Calculations on LaScAl2O6 [R32] with DFT (r2SCAN) yield a theoretical band gap of 4.21 eV. With PET-OMat-S (machine-learned potential), we obtain for CuCoPtNi [Pmmm] a volume of 12.4 Å³ per atom. With PBE+D3(BJ), we obtain for a two-dimensional (2D) nanosheet of Bi₂Se₂Te (under an in-plane biaxial strain of -0.75%) a theoretical band gap of 1.19 eV. Calculations on orthorhombic VOF₃ [Pnc2, No. 30] (biaxially strained by -1.5% in the (100) plane) with DFT-PBE (remark: doubtful) yield a mean electron effective mass of 5.19 electron masses. With SevenNet-l3i5 (machine-learned potential), we obtain for trigonal ordered InAs₀.₅Sb₀.₅ [P3m1, No. 156] (biaxially strained by +2% in the (0001) plane) (remark: without LO-TO splitting) a highest zone-center phonon frequency of 195 cm⁻¹. Calculations on trigonal ordered AlAs₀.₅P₀.₅ [P3m1, No. 156] (biaxially strained by +3% in the (10-10) plane) with PBE+D3 (remark: without LO-TO splitting) yield a highest zone-center phonon frequency of 398 cm⁻¹. With rigid-ion Morse (force field), we obtain for orthorhombic Ba₂ZrTiO₆ [Amm2, No. 38] (biaxially strained by -1% in the (100) plane) (remark: doubtful) a lowest optical phonon at the zone centre (negative if imaginary) of 106.5 cm⁻¹. With PBE+U, we obtain for monoclinic VSeO₄ [P2₁/c, No. 14] a largest spin moment on one atom of 1.070 μB. Calculations on a two-dimensional (2D) nanosheet of CdMnCl₄ (uniaxially strained in-plane by -1%, normal to a shortest lattice vector) with DFT-PBEsol (remark: doubtful: the result may have an error that comes from the set-up or the analysis) yield a mean electron effective mass of 1.64 electron masses. With rev-vdW-DF2, we obtain for Ga2SbB3As6 [P3m1] a theoretical band gap of 0.00 eV. With SevenNet-l3i5 (machine-learned potential), we obtain for monoclinic GaAlO₃ [C2/m, No. 12] (biaxially strained by -0.75% in the (001) plane) an energy relative to the unstrained cell of 1.293 meV/atom and a mean in-plane stress, positive in tension of -2.662 GPa. With hybrid DFT (HSE06), we obtain for In3GaN4 [P3m1] (+1.5% biaxial strain in the (0001) plane, other dimensions held) a theoretical smallest direct gap of 0.920 eV. Calculations on rhombohedral Ni₃Cu₃Sn₂ [R-3m, No. 166] with DFT (r2SCAN) yield a density of states within about 0.2 eV of the Fermi level of 0.431 states/eV per atom. With DFT-PBEsol, we obtain for GaAl2As3 [P3m1] (+0.8% uniaxial strain along [1-100]) a lattice constant a of 4.035 Å, a lattice constant c of 9.813 Å, a density of 4.204 g/cm³, a mean distance to the nearest neighbour of 2.458 Å, a shortest distance from As to its first shell of neighbours of 2.455 Å and a longest distance from As to its first shell of neighbours of 2.467 Å. Calculations on hexagonal NaLiO [P6₃/mmc, No. 194] with DFT-PBE yield a formation energy of -1.48 eV per atom. Calculations on rhombohedral HfSiC₂ [R3m, No. 160] ((0001) plane strained biaxially by +2%, remaining dimensions unchanged) with DFT-PBEsol yield a mean distance to the nearest neighbour of 1.984 Å, a shortest distance from Hf to its first shell of neighbours of 2.115 Å and a longest distance from Hf to its first shell of neighbours of 2.215 Å. Calculations on rhombohedral ordered HgSe₀.₅Te₀.₅ [R-3m, No. 166] with DFT-PBE yield a volume of 27.0 Å³ per atom. With DFT-PBEsol, we obtain for ferroelectric orthorhombic HfO₂ ((001) plane strained biaxially by +3%, remaining dimensions unchanged) a static dielectric constant of 27.7. As measured, HfO2 (orthorhombic ferroelectric, Pca21) has a static permittivity of 30 (approximate value, polycrystalline film). Calculations on W2CO [Cc] (at 2 GPa) with DFT (r2SCAN) yield a density of states within about 0.4 eV of the Fermi level of 0.352 states/eV per atom. With PET-OMAD-S (machine-learned potential), we obtain for Cu3Zn2 [R-3m] (+4.5% biaxial strain in the (0001) plane, other dimensions held) an energy relative to the unstrained cell of 37.11 meV/atom and a mean in-plane stress, positive in tension of 9.616 GPa. Calculations on trigonal ordered Ga₀.₅Al₀.₅N [P3m1, No. 156] (biaxially strained by -1% in the (11-20) plane) with DFT-PBEsol yield a lowest optical phonon at the zone centre (negative if imaginary) of 179.6 cm⁻¹, a mean electronic relative permittivity of 5.084 and a long-wavelength refractive index (mean over directions) of 2.255. In the lab, Ga0.5Al0.5N (alloy, P63mc) shows an electronic permittivity of 4.4 (film, in the basal plane, infrared ellipsometry). With DFT-PBE, we obtain for monoclinic NbCr₂RuCN [Pm, No. 6] (biaxially strained by +2% in the (001) plane) a density of states within about 0.4 eV of the Fermi level of 0.717 states/eV per atom, an energy relative to the unstrained cell of 10.98 meV/atom and a mean in-plane stress, positive in tension of 7.452 GPa. With PBE0@PBE, we obtain for CaF2 [P4/mmm] a theoretical smallest direct gap of 9.218 eV. In experiments on CaF2 (fluorite, Fm-3m), the smallest direct gap is 11.7 eV (single crystal, Γ15-Γ1 interband transition, above exciton peak, reflection spectra). Calculations on hexagonal Na₃As [P6₃/mmc, No. 194] with DFT-PBEsol yield a lattice constant a of 5.045 Å, a lattice constant c of 8.987 Å, a density of 2.412 g/cm³ and a mean distance to the nearest neighbour of 2.940 Å. Experimentally, it has a = 5.1 Å (hP8) and a density of 2.328 g/cm³ (hexagonal).